Simulation summary

GGA-PBE predicts that Tb4N2Se3 (C2/m) has a volume of 23 Å³/atom. In the lab, it shows a volume of 23.02 Å³/atom (diffraction). r2SCAN meta-GGA gives V3Mn6AlSi2 (Immm) a density of 5.86 g/cm³, an energy above competing phases of 32 meV/atom, a cohesive energy of 4.22 eV/atom and a states at Fermi level of 0.35 per eV per atom. PBEsol, from the elastic constants gives AgZnVO4 (Pc) a longitudinal sound speed of a polycrystal of 3.80 km/s, a shear sound speed of a polycrystal of 1.72 km/s and a Debye temperature from the elastic constants of 231 K. r2SCAN+rVV10 predicts that Ge2 O4 Sr3 Te3 (R3m, no. 160) has a volume of 23 Å³/atom. r2SCAN meta-GGA predicts that AcTaO4 (I41/a) has a volume of 15 Å³/atom. r2SCAN meta-GGA gives PaO2Cl (P63/mmc) an electronic permittivity by r2SCAN of 5.32. r2SCAN meta-GGA gives Ca3RhO6 (R-3c) a largest altermagnetic splitting of 0.11 eV and a lead of the best altermagnetic order over the best other of 13.0 meV per magnetic atom. r2SCAN+rVV10 gives aluminium antimonate (I41md, no. 109) a density of 5.80 g/cm³, an energy above competing phases of -110 meV/atom and a cohesive energy of 5.37 eV/atom. r2SCAN meta-GGA gives lanthanum monotelluride (P63/mmc, no. 194) a magnetic moment of 0.0 μB/atom. r2SCAN meta-GGA gives Ag1 Au1 Hf2 In2 (P-4m2, no. 115) a volume of 22 Å³/atom. r2SCAN meta-GGA predicts that Co1 Mn1 Se3 (R3c, no. 161) has a density of 6.24 g/cm³, an energy above competing phases of 100 meV/atom, a cohesive energy of 3.58 eV/atom and a states at Fermi level of 0.29 per eV per atom. r2SCAN meta-GGA gives Na3 Se4 Te2 Y3 (R3m, no. 160) a volume of 28 Å³/atom.